K2Pb2Cr2O7 in P-3, No. 147 by r²SCAN => largest spin moment on one atom 1.790 μB
double perovskite Ca2MnReO6 in P21/c by r²SCAN => largest spin moment on one atom 4.370 μB [experiment: ordered moment 4.35 μB (monoclinic double perovskite, for Mn, 2 K, neutron powder diffraction)]
CsCoF3 in C2 by r²SCAN => largest spin moment on one atom 2.770 μB
Lu4GdNi19B6 in P6/mmm, No. 191 by PBE+U => largest spin moment on one atom 6.890 μB
hexagonal CsMnF3 by r²SCAN => largest spin moment on one atom 4.610 μB [experiment: CsMnF3 (Pm-3m): ordered moment 4.77 μB (for Mn, 10 K, neutron powder diffraction)]
NiCl2, two-dimensional (2D) nanosheet by PBE => largest spin moment on one atom 1.465 μB
Sr2Mn2Ni5F18 in P-1, No. 2 by PBE+U => largest spin moment on one atom 4.670 μB
MnHg2Te3 in Cm, No. 8, strained +3% in shear between [010] and [001] by LDA => largest spin moment on one atom 3.843 μB, energy relative to the unstrained cell 1.002 meV/atom, shear stress 0.341 GPa
NaMnO2 in P-1, No. 2 by r2SCAN+rVV10 => largest spin moment on one atom 3.630 μB [experiment: ordered moment 2.92 μB (for Mn, neutron powder diffraction)]
Lu3Al5VO14 in P321 by PBE+U => largest spin moment on one atom 1.020 μB
Gd2PdGa12 in P4/nbm, No. 125 by PBE+U => largest spin moment on one atom 6.940 μB
NaLaVO4 in I4mm, No. 107, in the ferromagnetic phase by revPBE => largest spin moment on one atom 0.741 μB
TiVO4 in I-4m2, No. 119, initial structure: F222 by HSE03 => largest spin moment on one atom 0.889 μB
SrAgNiF6 in P-31c by r²SCAN => largest spin moment on one atom 1.850 μB
CrMnO4 in Cmcm, No. 63 by PBE+U => largest spin moment on one atom 4.550 μB
lacunar spinel Mo4AlS8 in F-43m, No. 216, biaxially strained by +1.5% in the (001) plane by LDA => largest spin moment on one atom 0.000 μB
ScCo8Ni3Ga4 in R-3m, No. 166 by PBE => largest spin moment on one atom 1.180 μB
cubic pyrochlore Cd2Re2O7 by HSE03 => largest spin moment on one atom 1.750 μB
spinel ZnCr2O4, biaxially strained by +1.2% in the (001) plane by r²SCAN (remark: not the ground state) => largest spin moment on one atom 2.453 μB, energy relative to the unstrained cell 2.479 meV/atom, mean in-plane stress, positive in tension 3.174 GPa
Hf6Fe16Si7 in Fm-3m, No. 225 by PBE => largest spin moment on one atom 0.770 μB
olivine MnPO4 by r²SCAN => largest spin moment on one atom 3.780 μB
MnZnO2 in Pmc21, No. 26, biaxially strained by -3% in the (001) plane by optB88-vdW => largest spin moment on one atom 4.501 μB, energy relative to the unstrained cell 11.12 meV/atom, mean in-plane stress, positive in tension -4.612 GPa
BiFeO3 in R3c, at 5 GPa by WC => largest spin moment on one atom 3.576 μB [experiment: BiFeO3 (R3c) at ambient pressure: ordered moment 3.75 μB (for Fe)]
PbVO3 in P4mm, spins alternating (100) planes by PBE+D3(BJ) => largest spin moment on one atom 0.908 μB